Simulation summary

InAuNi2 in Fm-3m, #225 was studied in DFT (r2SCAN), where its atomic volume equals 14.3 Å³/atom.
Within r2SCAN+rVV10, C16H28N2O16S2 in P-1, #2 is found to have an atomic volume of 8.9 Å³/atom.
Experiment gives SnNi2Mg (Fm-3m) a volume of 14.17 Å³/atom (diffraction). Within DFT (r2SCAN), SnNi2Mg in P63/mmc, #194 is found to have an atomic volume of 14.8 Å³/atom.
In the lab, AgInS2 (R-3m) shows a volume of 19.76 Å³/atom (diffraction). AgInS2 in P3m1 was studied in r2SCAN+rVV10, where its atomic volume equals 24.4 Å³/atom.
Within DFT (r2SCAN), PtPd3Ni4 in I4/mmm, #139 is found to have an atomic volume of 13.0 Å³/atom.
Within r2SCAN+U, CrRb2CsF6 in P-1, #2 is found to have an atomic volume of 19.6 Å³/atom.
Within DFT (r2SCAN), PdIrZrHf in F-43m, #216 is found to have an atomic volume of 17.9 Å³/atom.
Within DFT (r2SCAN), AlPtNiMg in F-43m, #216 is found to have an atomic volume of 13.8 Å³/atom.